Computed values

At the PET-OMAD-S (machine-learned potential) level, ZrVWC2 (R3m) shows an E_form of -0.4 eV per atom.
According to PBEsol, monoclinic TiHfY2O7 (Cm) (biaxial ε∥ = -0.5%, (100) plane) has a harmonic average of the effective mass of holes over crystal directions of 1.528 m_0, an E_strained − E_unstrained of 0.355 meV atom⁻¹ and a half-trace of the in-plane stress tensor (compression negative) of -0.568 GPa.
According to PBEsol, hexagonal HgCaOS (P63mc) (biaxial ε∥ = +0.8%, (0001) plane) (remark: without LO-TO splitting) has a highest Γ-point phonon frequency of 508 cm-1.
At the PBEsol level, Ruddlesden–Popper V2Sr3O7 (ε_[001] = +2%, uniaxial) shows a density of states within about 0.4 eV of the Fermi energy of 0.302 states/eV per atom, an E_strained − E_unstrained of 3.041 meV atom⁻¹ and a uniaxial stress (+ tensile, − compressive) of 4.280 GPa.
At the PBE+D3(BJ) level, 1T-platinum(IV) selenide (P-3m1) (at 1 GPa) shows a lowest zone-centre optic mode frequency (negative when imaginary) of 161.0 cm-1.
At the GLLB-SC level, GeSi3O8 (P3) (at 1.5 GPa) shows an electron effective mass of 0.72 m_0.
According to r2SCAN, bixbyite aluminum(III) oxide (Ia-3) has a cell volume per atom of 9 Å³ per atom. As measured, Al2O3 (R-3c) has a volume of 8.47 Å³/atom (diffraction).
At the LDA level, trigonal SnZrHfS6 (P3m1) (biaxial ε∥ = +1%, (0001) plane) shows a harmonic average of the effective mass of holes over crystal directions of 0.639 m_0.
At the LDA (VWN) level, tetragonal TlCu2Se2 (I4/mmm) shows a theoretical bandgap energy of 0.0 eV.
According to PBEsol, tetragonal Si2CGe (I-42d) (biaxial ε∥ = -1%, (001) plane) has an electron effective mass of 0.23 m_0.
According to PBE+D3(BJ), MoReS3Se (P3m1) has a density of states within about 0.2 eV of the Fermi energy of 0.502 states/eV per atom, an electron spin polarization in an energy window around EF of 15.99 % and a highest spin magnetic moment among all atomic sites of 0.403 μ_B.
According to PBE0, tetragonal Zn4RbAs3 (P4/mmm) ((001) biaxial strain, ε∥ = +1.5%, ε⊥ = 0) has a theoretical smallest valence-to-conduction band gap at the same k-point of 1.044 eV. In experiments on unstrained Zn4RbAs3 (P4/mmm), the band gap is 0.58 eV (polycrystal, Arrhenius fit of intrinsic resistivity above 595 K).
According to PBEsol, monoclinic NiCaCl5 (C2/c) has a highest spin magnetic moment among all atomic sites of 0.134 μ_B.
At the PBE level, tetragonal Zn2SSe (P-4m2) (biaxial ε∥ = +0.8%, (110) plane) shows a cell volume per atom of 22 Å³ per atom.
According to PET-OMat-S (machine-learned potential), Pb6S3Se2Te (P2/m) (-3% uniaxial strain along [100], other dimensions held) has an E_strained − E_unstrained of 6.662 meV atom⁻¹ and a uniaxial stress (+ tensile, − compressive) of -2.465 GPa.
According to PET-MAD-S 1.6 (machine-learned potential), NaAuSe (P4/nmm) has an E_form of -0.6 eV per atom.
At the optB88-vdW level, monoclinic GeSi11 (Cm) (biaxial ε∥ = +3.6%, (001) plane) shows a theoretical bandgap energy of 0.2 eV.
At the PBEsol level, Sr2TiSnO6 (P4/mmm) (+0.5% uniaxial strain along [100]) shows a unit-cell parameter c of 3.990 Å, a theoretical density of 5.745 g/cm^3, an average nearest-neighbour interatomic distance of 2.130 Å, a smallest first-neighbour distance of strontium of 2.807 Å, a maximum distance from Sr to its first-shell neighbors of 2.825 Å and an average strain perpendicular to the loading direction of -0.127 %.
According to revTPSS, 15R-carborundum (R3m) (biaxial ε∥ = -1.2%, (0001) plane) has an electron effective mass of 0.34 m_0. As measured, unstrained SiC (15R, R3m) has an electron mass of 1 m_e.
According to PBE, hexagonal GaBP2 (P-6m2) has an electron effective mass of 0.24 m_0.
According to PBEsol, orthorhombic Zr2AlTlO6 (Amm2) (cell parameters taken from TlGaZr2O6) has a theoretical bandgap energy of 2.5 eV.
According to GW (G0W0@PBE), tetragonal Ge2CO2 (I-4m2) (biaxial ε∥ = +1%, (001) plane) has a theoretical bandgap energy of 2.7 eV.
According to LDA, Ge5SSe2Te2 (Cm) (-4.5% biaxial strain in the (001) plane) has an E_strained − E_unstrained of 19.46 meV atom⁻¹ and a half-trace of the in-plane stress tensor (compression negative) of -2.906 GPa.
According to PBE, rhombohedral VO (vanadium(II) oxide) (R-3m) (ε_[0001] = -1%, uniaxial) has a net magnetization of 0.0 Bohr magnetons per atom.